Calculated properties

| crystal | symmetry | system | measured | theory | result |
|---|---|---|---|---|---|
| VTaO4 | I41md | Hf substituting for Ta, 1 in 6 | - | DFT-PBEsol | density of electronic states g(E) within roughly 0.4 eV on either side of the Fermi level 0.348 states/eV per atom; spin polarisation near the Fermi level 96.11 %; M_tot per cell 11 Bohr magnetons; largest local spin magnetic moment μ_spin 1.501 Bohr magnetons |
| Y2RuNi3P4 | P-4m2 | neutral interstitial phosphorus, 30-atom cell | - | DFT-PBEsol | density of electronic states g(E) within roughly 0.4 eV on either side of the Fermi level 0.424 states/eV per atom |
| CsRbHgF6 | P3m1 | - | - | hybrid DFT (HSE06) | density of electronic states g(E) within roughly 0.4 eV on either side of the Fermi level 0.574 states/eV per atom |
| LaZr2NiN4 | Cmcm | substitutional zinc impurity at the nickel site, 1 in 4 | - | SOGGA | density of electronic states g(E) within roughly 0.4 eV on either side of the Fermi level 0.336 states/eV per atom |
| La3RhAg2In3 | P31m | neutral antisite indium on the silver sublattice, 27-atom cell | - | r2SCAN+SOC | density of electronic states g(E) within roughly 0.4 eV on either side of the Fermi level 0.779 states/eV per atom |
| Ir2Rh | I41/amd | - | - | optB88-vdW | density of electronic states g(E) within roughly 0.4 eV on either side of the Fermi level 1.062 states/eV per atom |
| Sc15Mo3N16F2 | P-1 | close pair | - | DFT-PBEsol | density of electronic states g(E) within roughly 0.4 eV on either side of the Fermi level 0.294 states/eV per atom; pair interaction energy (negative = attractive) 0.583 eV |
| LaFeO3 | Pnma | - | ordered moment = 3.77 μB (powder, for Fe, time-of-flight neutron diffraction) | DFT-PBEsol | density of electronic states g(E) within roughly 0.4 eV on either side of the Fermi level 0.558 states/eV per atom; spin polarisation near the Fermi level -63.10 %; largest local spin magnetic moment μ_spin 2.413 Bohr magnetons |
| Pd2AgZn | Fm-3m | neutral Pd-on-Ag antisite, 32-atom cell | - | hybrid DFT (HSE06) | density of electronic states g(E) within roughly 0.4 eV on either side of the Fermi level 0.177 states/eV per atom |
| Sr2Lu2CP2 | P-6m2 | neutral antisite carbon on the phosphorus sublattice, under -0.75% of biaxial strain in the (0001) plane (on the ordered crystal's own axes), 28-atom cell | - | r2SCAN+rVV10 | density of electronic states g(E) within roughly 0.4 eV on either side of the Fermi level 0.422 states/eV per atom |
| ZrIr2In | I4/mmm | substitutional aluminum impurity at the indium site, 1 in 8 | - | DFT (r2SCAN) | density of electronic states g(E) within roughly 0.4 eV on either side of the Fermi level 0.234 states/eV per atom |
| Nb3Au2 | I4/mmm | - | - | DFT-PBEsol | density of electronic states g(E) within roughly 0.4 eV on either side of the Fermi level 0.645 states/eV per atom |
| Y2PTe | R-3m | - | - | r2SCAN-L | density of electronic states g(E) within roughly 0.4 eV on either side of the Fermi level 0.367 states/eV per atom |
| La4PtPd3 | Pmm2 | In substituting for Pd (site 2 of 3), 8.33% In | - | DFT (r2SCAN) | density of electronic states g(E) within roughly 0.4 eV on either side of the Fermi level 0.748 states/eV per atom |
| Sc3Pt7Si4 | P-1 | neutral antisite scandium on the platinum sublattice (next to 2 Si), 28-atom cell | - | DFT (r2SCAN) | density of electronic states g(E) within roughly 0.4 eV on either side of the Fermi level 0.445 states/eV per atom |
| V4NiGaC2 | P-6m2 | - | - | DFT-PBEsol | density of electronic states g(E) within roughly 0.4 eV on either side of the Fermi level 0.620 states/eV per atom |